[GGA-PBE] Pd₄Tm₃Zn₄ (space group Immm, #71) (remark: 4f moments left out): magnetization M = 0.0 μ_B/atom
[r2SCAN meta-GGA] KNbO₆PbTc (space group P4mm, #99): maximum on-site magnetic moment = 1.48 Bohr magnetons, magnetic polarization J = 0.00 T, energetic preference for ferromagnetism over the lowest-lying alternative ordering = -338 meV per magnetic atom
[r2SCAN meta-GGA] C15 HfNi₂: bulk elastic modulus = 195 GPa
[HSE06 hybrid DFT] tetragonal ZrOS (space group P4/nmm): calculated minimum direct band gap = 1.66 eV
[r2SCAN meta-GGA] KNbO₃ (space group R3m, #160): density = 2.15 g/cm³, E_hull (compound itself excluded from the hull) = 795 meV atom⁻¹, E_coh per atom = 5.14 eV per atom [lab value: KNbO3 (distorted perovskite, Amm2): density 4.62 g/cm³]
[r2SCAN meta-GGA] Al₂C₃TiV₄ (space group R3̄m, #166): volume per atom = 12 A^3/atom
[r2SCAN+U] Cr₅Cs₁₂F₇O₁₆ (space group R3̄m, #166): calculated minimum direct band gap = 2.75 eV
[r2SCAN meta-GGA] Zr2Al4C5 (space group R-3m): calculated E_gap = 0.0 eV
[r2SCAN meta-GGA] Al₂CFe₃Mn₃ (space group R3m, #160): density = 6.19 g/cm³, E_hull (compound itself excluded from the hull) = 65 meV atom⁻¹, E_coh per atom = 4.39 eV per atom, density of states at the Fermi level = 0.43 per eV per atom
[HSE06 hybrid DFT] Li₃O₄Ta (space group I4̄2m, #121): calculated minimum direct band gap = 7.29 eV [lab value: Li3O4Ta (alloy, Fm-3m): smallest direct gap 4.95 eV (diffuse reflectance)]
[r2SCAN+rVV10] I₂V (space group Pnma, #62): maximum on-site magnetic moment = 2.67 Bohr magnetons, magnetic polarization J = 0.37 T, energetic preference for ferromagnetism over the lowest-lying alternative ordering = 4.5 meV per magnetic atom
[r2SCAN meta-GGA] CaMgAl4 (space group P63mc): G = 25 GPa, elastic modulus = 66 GPa
[r2SCAN+rVV10] Ge4TeSe3 (space group R-3m): magnetization M = 0.0 μ_B/atom
[r2SCAN+rVV10 with independent particles and HSE06's gap, at long wavelengths] chalcopyrite ZnSnP2 (space group I-42d), gap: HSE06, wavelength: 589, thickness: 500: static refractive index in the independent-particle approximation = 3.15, static birefringence Δn (IPA) = 0.024
[r2SCAN meta-GGA] Hf₅Ni₁₂ (space group I4̄m2, #119): magnetization M = 0.0 μ_B/atom
[r2SCAN+rVV10] BiBrMnS₂ (space group C2/m, #12): maximum on-site magnetic moment = 4.35 Bohr magnetons, magnetic polarization J = 0.00 T, energetic preference for ferromagnetism over the lowest-lying alternative ordering = -30 meV per magnetic atom